{"formula": "orthorhombic La5Bi2Sb2", "sg": "#64", "xc": "r2SCAN+rVV10", "V/N [Å3/atom]": 33.8}
{"formula": "Ba4Sc3O10", "sg": "I4/mmm", "xc": "r2SCAN", "V/N [Å3/atom]": 15.4}
{"formula": "Tl3BSe3", "sg": "P21/m", "case": "no spin", "experiment": "Tl3BSe3 (P21/m): volume = 27.18 Å³/atom (diffraction)", "xc": "r2SCAN+rVV10", "V/N [Å3/atom]": 27.2}
{"formula": "orthorhombic Rb5YO4", "sg": "#59", "xc": "r2SCAN", "V/N [Å3/atom]": 25.1}
{"formula": "orthorhombic In12RuV3O28", "sg": "#44", "xc": "r2SCAN", "V/N [Å3/atom]": 12.0}
{"formula": "tetragonal ordered BeTe0.5Se0.5", "sg": "#122", "xc": "r2SCAN+rVV10", "V/N [Å3/atom]": 19.7}
{"formula": "orthorhombic CsNdHgTe3", "sg": "#63", "xc": "r2SCAN+rVV10", "V/N [Å3/atom]": 38.1}
{"formula": "Ti3W2MoB4", "sg": "Amm2", "xc": "r2SCAN", "V/N [Å3/atom]": 11.3}
{"formula": "Yb3Al5O12", "sg": "Ia-3d", "experiment": "volume = 10.58 Å³/atom (293 K, diffraction)", "xc": "HSE06", "V/N [Å3/atom]": 10.6}
{"formula": "tetragonal Ca3LaPd4", "sg": "#123", "xc": "r2SCAN", "V/N [Å3/atom]": 22.4}
{"formula": "orthorhombic V36C23S", "sg": "#25", "case": "ISPIN = 1", "xc": "r2SCAN", "V/N [Å3/atom]": 9.8}
{"formula": "monoclinic Sc2Hf3N4", "sg": "#12", "xc": "r2SCAN", "V/N [Å3/atom]": 12.8}
{"formula": "monoclinic Sc2PtSi", "sg": "#11", "xc": "r2SCAN", "V/N [Å3/atom]": 18.8}
{"formula": "tetragonal Ti3W", "sg": "#123", "xc": "r2SCAN", "V/N [Å3/atom]": 16.8}
{"formula": "cubic SrUF6", "sg": "#225", "xc": "r2SCAN+rVV10", "V/N [Å3/atom]": 24.2}
{"formula": "orthorhombic NpSc5Ru6", "sg": "#65", "xc": "r2SCAN", "V/N [Å3/atom]": 16.7}